First-principles data

Compound & Space group & Case & observed & Functional & Remark & Result \\
\hline
BiLiO$_{2}$ & P1 & - & - & DFT (r2SCAN) & - & density 6.91 g/cm³; energy above competing phases 9 meV/atom; cohesive energy 3.98 eV/atom \\
bct In & - & - & - & DFT (r2SCAN) & - & net magnetic moment 0.00 μB per atom \\
CaBeSi & P63/mmc & - & - & DFT (PBE) & - & volume 18.9 Å³ per atom \\
MoOsLiO$_{6}$ & P321 & - & - & DFT (r2SCAN) & - & density 7.06 g/cm³; energy above competing phases 51 meV/atom; cohesive energy 5.33 eV/atom \\
Cu$_{7}$BaK$_{3}$S$_{6}$ & C2/m & - & - & DFT (r2SCAN) & - & formation energy -0.87 eV per atom \\
ZnBaOS & Cmcm & - & band gap = 3.9 eV (powder, diffuse reflectance) & DD-RSH-CAM with spin-orbit coupling & - & calculated band gap 4.17 eV \\
TaHfAs & Pnma & - & - & DFT (r2SCAN) & - & density 13.51 g/cm³; energy above competing phases -27 meV/atom; cohesive energy 6.52 eV/atom; states at Fermi level 0.46 per eV per atom \\
brownmillerite-type Fe$_{2}$Sr$_{2}$O$_{5}$ & Ima2 & - & Fe2Sr2O5 (Ima2): band gap = 2.0 eV (film, optical transmission edge) & r2SCAN+rVV10 & - & calculated band gap 1.31 eV \\
CdClF & P213 & - & - & BEEF-vdW & - & volume 19.1 Å³ per atom \\
Co$_{2}$KTeO$_{6}$ & P6$_{3}$22 & - & - & r2SCAN+rVV10 & - & formation energy -1.40 eV per atom \\
BiRbCs$_{2}$F$_{6}$ & Fm$\bar{3}$m & - & - & PBE0 & - & net magnetic moment 0.00 μB per atom \\
Heusler GaTiFe$_{2}$ & - & compare: mixture & volume = 12.54 Å³/atom (diffraction) & DFT-LDA & - & volume in LDA 11.52 Å³ per atom; formation energy in LDA -0.423 eV per atom; largest moment on an atom in LDA 0.51 μB \\
Na3Mn2Sb3O12 & P1 & - & - & r2SCAN+U & - & largest atomic moment 4.26 μB; magnetisation 0.00 T; lead of parallel spins over the best other order -3 meV per magnetic atom \\
AuYb$_{2}$Sb & Fm$\bar{3}$m & no spin & - & DFT (PBE) & - & formation energy -0.89 eV per atom \\
MoSm$_{2}$SiO$_{8}$ & I$\bar{4}$m2 & - & - & DFT (r2SCAN) & 4f moments left out & net magnetic moment 0.00 μB per atom \\
Mn$_{3}$Ba$_{2}$As$_{4}$ & P2$_{1}$/m & - & - & DFT (r2SCAN) & - & formation energy -0.99 eV per atom \\
InZr2F9 & P321 & - & - & DFT (PBE) & - & net magnetic moment 0.00 μB per atom \\
AlZnSc$_{6}$N$_{2}$ & Fm$\bar{3}$m & - & - & DFT (r2SCAN) & - & volume 17.0 Å³ per atom \\
K3Sb & P63/mmc & - & volume = 42.02 Å³/atom (diffraction) & r2SCAN+rVV10 & - & volume 42.0 Å³ per atom \\
FeTcO3 & Pna21 & - & - & r2SCAN+U & - & largest atomic moment 3.37 μB; magnetisation 0.00 T; lead of parallel spins over the best other order -118 meV per magnetic atom \\
Au$_{2}$Ti & Immm & - & - & DFT (r2SCAN) & - & density 14.51 g/cm³; energy above competing phases -63 meV/atom; cohesive energy 4.33 eV/atom; states at Fermi level 0.35 per eV per atom \\
Tc$_{2}$TaSi & Fm$\bar{3}$m & - & - & DFT (r2SCAN) & - & density 11.63 g/cm³; cohesive energy 6.82 eV/atom; states at Fermi level 0.56 per eV per atom \\
Ir$_{3}$NbB$_{2}$ & P6/mmm & - & - & DFT (PBE) & - & volume 12.8 Å³ per atom \\
Be$_{2}$ZnO$_{3}$ & Cc & - & - & r2SCANh & - & volume 8.2 Å³ per atom \\
PbGeO$_{4}$ & Cmmm & - & - & DFT (r2SCAN) & - & density 8.21 g/cm³; energy above competing phases 121 meV/atom; cohesive energy 4.30 eV/atom \\
Cs3LiNi2O4 & I4/mmm & - & - & DFT (r2SCAN) & - & formation energy -1.21 eV per atom \\
ZrPdF$_{6}$ & R$\bar{3}$ & - & - & DFT (r2SCAN) & - & volume 15.4 Å³ per atom \\
GeI2 & Fd-3m & - & GeI2 (P-3m1): formation enthalpy = -92 kJ/mol (298 K) & DFT (r2SCAN) & - & formation energy -0.31 eV per atom \\
MnCa$_{2}$O$_{3}$ & Pmmn & - & - & PBEsol+DMFT at 600 K & - & magnetic ions' share of the states at the poorer edge of the gap by DMFT, taken as 0 if there is no gap or a wide band sets it 11 %; mean lasting moment of the Mn atoms by DMFT 4.9 μB \\
Ru$_{2}$NiZrB$_{2}$ & Cmmm & - & - & DFT (r2SCAN) & - & energy above competing phases -11 meV/atom; states at Fermi level 0.43 per eV per atom \\
RhZrSb & F$\bar{4}$3m & - & - & DFT (r2SCAN) & - & density 8.41 g/cm³; cohesive energy 5.70 eV/atom \\
Ba2CoO3I & P4/nmm & - & - & r2SCAN+U+rVV10 & - & largest atomic moment 2.74 μB; magnetisation 0.00 T; lead of parallel spins over the best other order -154.2 meV per magnetic atom \\